C$_{21}$H$_{19}$P (P1); r2SCAN+rVV10; B/G 2.08; P-wave velocity V$_P$ 3.83 km s⁻¹; transverse acoustic velocity 2.07 km s⁻¹; Debye velocity 2.31 km s⁻¹; T$_D$ 327 K; minimum lattice thermal conductivity κ$_{min}$ 1.0 W m⁻¹ K⁻¹
NASICON-type calcium titanium phosphate; r²SCAN; B/G 1.31; P-wave velocity V$_P$ 6.93 km s⁻¹; transverse acoustic velocity 4.26 km s⁻¹; Debye velocity 4.70 km s⁻¹; T$_D$ 598 K; minimum lattice thermal conductivity κ$_{min}$ 1.6 W m⁻¹ K⁻¹
FeNi$_3$P$_2$ (Ibam); r²SCAN (remark: metallic, and in good metals electrons carry most of the heat); B/G 2.97; P-wave velocity V$_P$ 6.37 km s⁻¹; transverse acoustic velocity 3.07 km s⁻¹; Debye velocity 3.45 km s⁻¹; T$_D$ 460 K; minimum lattice thermal conductivity κ$_{min}$ 1.4 W m⁻¹ K⁻¹
Bi$_2$LaMg$_2$ (P$\bar{3}$m1); r2SCAN+rVV10 (remark: metallic, and in good metals electrons carry most of the heat); B/G 2.24; P-wave velocity V$_P$ 3.39 km s⁻¹; transverse acoustic velocity 1.79 km s⁻¹; Debye velocity 2.00 km s⁻¹; T$_D$ 191 K; minimum lattice thermal conductivity κ$_{min}$ 0.40 W m⁻¹ K⁻¹
Co$_3$NiZr$_4$ (Pmm2); r²SCAN (remark: metallic, and in good metals electrons carry most of the heat); B/G 4.48; P-wave velocity V$_P$ 4.75 km s⁻¹; transverse acoustic velocity 1.97 km s⁻¹; Debye velocity 2.23 km s⁻¹; T$_D$ 261 K; minimum lattice thermal conductivity κ$_{min}$ 0.75 W m⁻¹ K⁻¹
CaGeSi (R3m); r²SCAN (remark: metallic, and in good metals electrons carry most of the heat); B/G 1.26; P-wave velocity V$_P$ 6.15 km s⁻¹; transverse acoustic velocity 3.82 km s⁻¹; Debye velocity 4.21 km s⁻¹; T$_D$ 440 K; minimum lattice thermal conductivity κ$_{min}$ 0.95 W m⁻¹ K⁻¹
ZrSn(PO4)2 (C2/m); r²SCAN; B/G 1.71; P-wave velocity V$_P$ 5.38 km s⁻¹; transverse acoustic velocity 3.08 km s⁻¹; Debye velocity 3.43 km s⁻¹; T$_D$ 423 K; minimum lattice thermal conductivity κ$_{min}$ 1.1 W m⁻¹ K⁻¹
Al$_2$CoSe$_4$ (R$\bar{3}$m); r2SCAN+rVV10; B/G 1.85; P-wave velocity V$_P$ 3.85 km s⁻¹; transverse acoustic velocity 2.16 km s⁻¹; Debye velocity 2.40 km s⁻¹; T$_D$ 252 K; minimum lattice thermal conductivity κ$_{min}$ 0.56 W m⁻¹ K⁻¹
Ru6Cu3Sb8 (P-3m1); r²SCAN (remark: metallic, and in good metals electrons carry most of the heat); B/G 1.81; P-wave velocity V$_P$ 5.15 km s⁻¹; transverse acoustic velocity 2.90 km s⁻¹; Debye velocity 3.23 km s⁻¹; T$_D$ 362 K; minimum lattice thermal conductivity κ$_{min}$ 0.87 W m⁻¹ K⁻¹
O$_7$Sr$_3$Ta$_2$ (I4/mmm); r²SCAN (remark: metallic, and in good metals electrons carry most of the heat); B/G 2.13; P-wave velocity V$_P$ 6.05 km s⁻¹; transverse acoustic velocity 3.25 km s⁻¹; Debye velocity 3.63 km s⁻¹; T$_D$ 449 K; minimum lattice thermal conductivity κ$_{min}$ 1.2 W m⁻¹ K⁻¹
tetragonal La-4310; r2SCAN+U (remark: metallic, and in good metals electrons carry most of the heat); B/G 1.93; P-wave velocity V$_P$ 6.48 km s⁻¹; transverse acoustic velocity 3.59 km s⁻¹; Debye velocity 4.00 km s⁻¹; T$_D$ 518 K; minimum lattice thermal conductivity κ$_{min}$ 1.4 W m⁻¹ K⁻¹; vs measured: La4Ni3O10 (trilayer Ruddlesden-Popper, monoclinic P21/a, P21/c): Debye temperature = 450 K (single crystal, calorimetric, low-temperature heat capacity fit)
CaY3In2 (Pmma); r²SCAN (remark: metallic, and in good metals electrons carry most of the heat); B/G 1.52; P-wave velocity V$_P$ 4.31 km s⁻¹; transverse acoustic velocity 2.55 km s⁻¹; Debye velocity 2.82 km s⁻¹; T$_D$ 274 K; minimum lattice thermal conductivity κ$_{min}$ 0.56 W m⁻¹ K⁻¹